Computed values

| formula | space group | system | method | remark | result | expt. |
|---|---|---|---|---|---|---|
| orthorhombic tridymite (silica) | C222_1, no. 20 | - | PBEsol | - | theoretical band gap 5.6 eV | SiO2 (quartz, P3121): band gap = 9.0 eV (approximate) |
| LiC6 | P6/mmm | +3% biaxial strain in the (0001) plane, other dimensions held | PET-OMAD-S (machine-learned potential) | without LO-TO splitting | highest zone-center phonon 1229 cm⁻¹ | unstrained LiC6 (P6/mmm): highest zone-centre phonon = 1595 cm⁻¹ (Raman) |